Crystal & Space group & Case & Functional & Remark & Result & experiment \\
\hline
diniobium carbide (Nb2C) & P-3m1, no. 164 & - & HSE06 & - & mean atomic volume 14 Å³ per atom & - \\
Sb6SeTe8 & - & sheet & HSE06 & - & calculated largest gap near EF 0.981 eV; calculated E_LUMO − E_HOMO 0.981 eV & - \\
V13W3 & Amm2 & Mo substituting for W (next to 12 V and 2 W), 1 in 6 & PET-OMat-S (machine-learned potential) & - & substitution energy E_sub -0.1 eV & - \\
(110) Pt3Sb2 surface & Ibam, no. 72 & film 16.7 angstroms in thickness & HSE06 & doubtful: it includes the strain energy of another functional's geometry & surface energy 1.4 J/m2 & - \\
(100) ordered Mg0.4Zn0.6S0.8Se0.2 surface & Imm2, no. 44 & film 7.8 angstroms in thickness & BLYP & - & calculated bandgap energy 2.8 eV & - \\
LaCeCoNiN & Imma, no. 74 & - & PBEsol & - & formation energy -0.6 eV per atom & - \\
ordered OsSi0.75Ge0.25 & R3, no. 146 & - & HSEsol & - & median photon energy hν for optical transitions 4.147 eV & - \\
CaZn3Ge2 & C2/m, no. 12 & - & HSE12s & - & calculated bandgap energy 0.0 eV & - \\
Ti6Cr2C3N5 & P1, no. 1 & neutral C monovacancy (V_C) (site 2 of 3), 32-atom supercell, elemental reference states & vdW-DF2 & doubtful: it includes the strain energy of another functional's geometry & formation enthalpy 0.9 eV & - \\
pyrite-type magnesium peroxide & - & - & PBEsol & - & calculated largest gap near EF 3.953 eV; calculated E_LUMO − E_HOMO 3.953 eV & MgO2 (Pa-3): optical gap = 4.41 eV (nanostructure, UV-Vis absorption) \\
TaNb2Mo3 & P4/mmm, no. 123 & - & PBEsol & - & B0 238 GPa & - \\
(110) LiMoOsAl surface & F-43m, no. 216 & film 6.4 angstroms in thickness & MS-PBEl & - & work function 3.9 eV & - \\
Mn3Fe4Co & Pmm2, no. 25 & - & PBEsol & doubtful & mean atomic volume 10 Å³ per atom & - \\
Ag2CdGeS4 & Pmn21, no. 31 & Te-on-S substitution (Te_S) (site 1 of 3), substituted fraction x = 1/16 & PBE0 & - & calculated largest gap near EF 2.087 eV; calculated E_LUMO − E_HOMO 2.087 eV & undoped Ag2CdGeS4 (orthorhombic, Pna2_1, Pna21): band gap = 2.32 eV \\
As2OS2 & P1, no. 1 & 2D slab, 1-layer slab & LDA & - & E_vac − E_CBM 3.8 eV & - \\
ilmenite NiTiO3 & R-3 & Lu substituting for Ti, 1 in 8 & HSE06 & not the ground state; doubtful: it includes the strain energy of another functional's geometry & substitution energy E_sub 2.8 eV & - \\
vanadium oxydibromide (VOBr2) & Immm, no. 71 & 2D slab, 1-layer slab & TM & - & E_vac − E_CBM 6.1 eV & - \\
(010) MgLa2Co2 surface & Immm, no. 71 & film 8.6 angstroms in thickness & r2SCAN+rVV10 & - & surface energy 1.1 J/m2 & - \\
(11-20) Sc4PtAu2Zn surface & R-3m, no. 166 & film 7.0 angstroms in thickness & PBEsol & - & surface energy 1.3 J/m2 & - \\
MgScNi & - & (001)-oriented film, ~8 Å thick, indexed on the ordered crystal's axes & MS-PBEl & - & DOS within ~0.2 eV of EF 0.873 states/eV per atom & - \\
SmPtSn & P-62m, no. 189 & - & PBEsol & - & a-axis lattice constant 7.455 Å; lattice parameter c 4.130 Å & a = 7.501, c = 4.076 Å (Guinier X-ray powder diffraction) \\
Cu3SbTe2S2 & P1, no. 1 & - & PET-OMat-S (machine-learned potential) & - & mean atomic volume 24 Å³ per atom & - \\
ordered Hf0.5Ti1.5CSi & Pm, no. 6 & neutral C monovacancy (V_C) (next to 1 Hf and 5 Ti), 32-site supercell & rev-vdW-DF2 & - & DOS within ~0.4 eV of EF 0.532 states/eV per atom & - \\
(001) Mg5Rh4Ga2 surface & P-1, no. 2 & film 22.4 angstroms in thickness & LDA & - & DOS within ~0.2 eV of EF 0.326 states/eV per atom & - \\